At the the study of adsorption in HSE06 (starting from r2SCAN's structures) level, a (010)-oriented enargite-type copper selenophosphate surface (remark: at this coverage) shows an adsorption energy of H by HSE06 of 0.79 eV.
According to r2SCAN, tetragonal Sb$_{4}$Ta$_{5}$ (I4/m) has a formation energy of -0.21 eV per atom.
According to r2SCAN, monoclinic Al$_{8}$Ca$_{3}$Mg$_{9}$O$_{48}$Si$_{12}$ (C2) has a volume of 9.7 Å³ per atom.
According to r2SCAN, GaAl(PO4)2 (C2) has a magnetic moment of 0.00 μB per atom.
According to r2SCAN, L12 Fe$_{3}$Ge has a density of 8.11 g/cm³, an energy above competing phases of -17 meV/atom, a cohesive energy of 4.54 eV/atom and a states at Fermi level of 0.35 per eV per atom.
At the r2SCAN+rVV10 level, Na6GaAs3 (P-1) shows a volume of 24.0 Å³ per atom.
According to r2SCAN+rVV10, without spin-orbit coupling, over all directions, orthorhombic CsLaS$_{3}$Zn (Cmcm) has an electron effective mass of 0.74 electron masses.
According to r2SCAN, a (10$\bar{1}$2)-oriented hexagonal CoRu$_{3}$ surface (P$\bar{6}$m2) has a surface energy of 2.85 J/m².
According to r2SCAN, a (331)-oriented orthorhombic Fe$_{5}$Ir surface (Cmmm) has a work function of 4.22 eV.
At the r2SCAN level, the (010) surface of GdHg5 (Cmmm) shows a surface energy of 0.43 J/m².
According to HSE06, HgGaSbTe (Pmn21) has a calculated band gap of 0.40 eV.
According to G0W0 from r2SCAN (with r2SCAN's spin-orbit coupling added), monoclinic In$_{2}$Se$_{4}$Te (C2/m) has a calculated least direct gap by G0W0 with spin-orbit coupling of 1.98 eV and a calculated excess of the least direct gap over the band gap by G0W0 with spin-orbit coupling of 0.44 eV.
According to r2SCAN+rVV10, trigonal Mg$_{2}$P$_{2}$Zn (P3m1) has a magnetic moment of 0.00 μB per atom.
According to HSE06, perovskite O$_{3}$PrV (remark: 4f levels left out) has a calculated band gap of 2.66 eV.
At the r2SCAN level, a (001)-oriented tetragonal PPt$_{5}$Zn surface (P4/mmm) shows a surface energy of 1.43 J/m².
At the the study of a defect (r2SCAN+rVV10, against HSE06's band edges) level, Fe in an interstitial position in cubic HgMg$_{3}$Te$_{4}$ (P$\bar{4}$3m) shows a defect's formation energy in mid-gap, under the growth that favours it of 1.47 eV and an interstitial's formation energy in mid-gap, from its element of 1.47 eV.
According to r2SCAN, tetragonal CdHf$_{2}$Pt$_{9}$ (P4/mmm) has a formation energy of -0.88 eV per atom.
At the r2SCAN level, hexagonal Ag$_{2}$BaZn$_{3}$ (P6/mmm) shows a magnetic moment of 0.00 μB per atom.
According to the study of adsorption in HSE06 (starting from r2SCAN's structures), a (100)-oriented rock-salt calcium sulfide surface (Fm$\bar{3}$m) has an adsorption energy of H by HSE06 of 2.01 eV.
According to r2SCAN, a dilute As solute in Hf3TiN4 (R-3m) has a heat of solution of As of 1.91 eV, a heat of solution of As at saturation of 3.30 eV and a change of volume by one atom of As of 15.6 Å³.
According to HSE06, monoclinic BeCuGaSe$_{3}$ (Cc) has a calculated least direct gap of 2.11 eV, a density of 5.16 g/cm³ and an energy above competing phases of 27 meV/atom.
At the r2SCAN+U level, orthorhombic O$_{11}$SrV$_{6}$ (Ama2) shows a shear modulus of 84 GPa and a Young's modulus of 220 GPa.
According to derived from HSE06, and from the study of self-trapping (r2SCAN, with the carrier's self-interaction removed), with any spin-orbit correction, α′-gallium(III) sulfide (Cc) has a calculated band gap, with any spin-orbit shift, less the depth of the self-trapped hole's level of 2.33 eV.
At the a hybrid's calculation of manganese's light (HSE06 ΔSCF on r2SCAN+U's structure, scaled to measurement) level, orthorhombic Al$_{2}$CaF$_{2}$O$_{8}$Sr$_{5}$ (Fmm2) shows an energy of Mn²⁺'s emission of 1.838 eV.